{"compound": "(001)-oriented Cd1 Sb1 surface", "space_group": "Pbca, orthorhombic", "system": "film 13.1 angstroms in thickness", "method": "r2SCAN meta-GGA", "calculated energy band gap [eV]": 0.69, "observed": "bulk Cd1 Sb1 (Pbca): band gap = 0.46 eV"}